With HSE06 hybrid DFT, we obtain for Ti3Sn [Pm-3m] (ε_biax = -1.6% in the (001) plane) a mean Fermi velocity of 2.524 10⁵ m/s, an energy relative to the unstrained cell of 2.233 meV/atom and a mean in-plane stress, positive in tension of -1.390 GPa. Calculations on V2Pt3 [Immm] (ε_biax = +3% in the (100) plane) with MACE-MPA-0 (machine-learned potential) yield a volume of 15 Å³/atom. With PET-OMat-S (machine-learned potential), we obtain for Cs2KSbF6 [Fm-3m] a volume of 22 Å³/atom. With PET-OMat-S (machine-learned potential), we obtain for Sc4ZrHg [P4/mmm] an elastic constant C44 of 43.29 GPa, a Poisson's ratio (Hill average) of 0.317, a longitudinal speed of sound in a polycrystal of 4.186 km/s, a transverse speed of sound in a polycrystal of 2.166 km/s and an elastic Debye temperature of 252.2 K. Calculations on sulphur trioxide [P2_1/c] (ε_biax = +3% in the (001) plane) with PET-OMat-S+D3(BJ) (machine-learned potential) yield a volume of 14 Å³/atom. When unstrained SO3 (P21/c) is measured, the volume is 13.78 Å³/atom (diffraction). Calculations on FeCoSi [Pnma] (+2.4% biaxial strain in the (010) plane, other dimensions held) with GGA-PBEsol yield a density of states within about 0.4 eV of the Fermi level of 1.085 states/eV per atom, a spin polarisation near the Fermi level of -38.57 %, a largest spin moment on one atom of 1.833 μB, an energy relative to the unstrained cell of 15.49 meV/atom and a mean in-plane stress, positive in tension of 9.200 GPa. Calculations on Ga5H9 [I4mm] with HSE06+D3(BJ) yield an onset of strong absorption (10 per μm) of 3.671 eV, a reflectance at 589 nm of 13.79 %, a refractive index at 589 nm of 2.181, an extinction coefficient at 589 nm of 0.000, a refractive index at 193 nm of 1.843 and an extinction coefficient at 193 nm of 1.469. With GGA-PBEsol, we obtain for Sc4ZnC2Pb [P-6m2] a lowest optical phonon at the zone centre (negative if imaginary) of 51.64 cm⁻¹. Calculations on TaHf2S2Se4 [P3m1] with rev-vdW-DF2 yield a density of states within about 0.2 eV of the Fermi level of 0.327 states/eV per atom. Calculations on ordered Hf0.25Ti0.75O2 [Immm] (+1.6% axial strain in the [100] direction) with PET-MAD-S 1.6 (machine-learned potential) yield an energy relative to the unstrained cell of 3.164 meV/atom and a uniaxial stress, positive in tension of 5.784 GPa. With MACE-MPA-0 (machine-learned potential), we obtain for URu2Si2 [I4/mmm] (remark: not the ground state) a volume of 17 Å³/atom. In the lab, it shows a volume of 16.32 Å³/atom (diffraction). Calculations on UPtGa5 [P4/mmm] with HSE06 hybrid DFT yield a spin polarisation near the Fermi level of -6.37 %. Calculations on Ir3CuAl6 [P3m1] (ε_biax = -2% in the (0001) plane) with r2SCAN meta-GGA yield a calculated band gap of 0.0 eV. With r2SCAN meta-GGA, we obtain for TiPtNi2Si4 [Pm] (-2% axial strain in the [001] direction) a density of states within about 0.2 eV of the Fermi level of 0.503 states/eV per atom, an energy relative to the unstrained cell of 2.357 meV/atom and a uniaxial stress, positive in tension of -2.655 GPa. Calculations on ordered Si2Se2.5S0.5 [C2/m] with GGA-PBEsol yield a lattice constant a of 15.67 Å, a lattice constant b of 3.505 Å, a lattice constant c of 7.414 Å, a density of 4.497 g/cm³, a mean distance to the nearest neighbour of 2.462 Å and a β of the conventional cell of 102.1 °. Calculations on Hf4Ni3Zn [P4/mmm] with SevenNet-l3i5 (machine-learned potential) yield a bulk modulus of 141 GPa. Calculations on TaPt2Se3Te3 [Cm] (at p = 8 GPa) with DFT-LDA yield a density of states within about 0.2 eV of the Fermi level of 0.489 states/eV per atom. Calculations on monoclinic Pt3Si (ε_biax = +0.75% in the (001) plane) with r2SCAN meta-GGA yield a volume of 15 Å³/atom. Calculations on Ru7Ir [P-6m2] with GGA-PBEsol yield a density of states within about 0.2 eV of the Fermi level of 0.754 states/eV per atom. Calculations on Al3B2Sb3As2 [R3m] with r2SCAN meta-GGA yield a volume of 23 Å³/atom. Calculations on Co2NiCu [P4mm] with r2SCAN meta-GGA (remark: without LO-TO splitting) yield a highest zone-center phonon frequency of 283 cm-1. With MS0, we obtain for Al7PSb6 [I-4m2] a mean electron effective mass of 0.30 m_e. Calculations on MoRh3Co2 [P-6m2] with r2SCAN meta-GGA yield a net magnetic moment of 0.8 μB/atom. With HSE12s+SOC, we obtain for LuZr4In [Cmmm] a calculated band gap of 0.0 eV.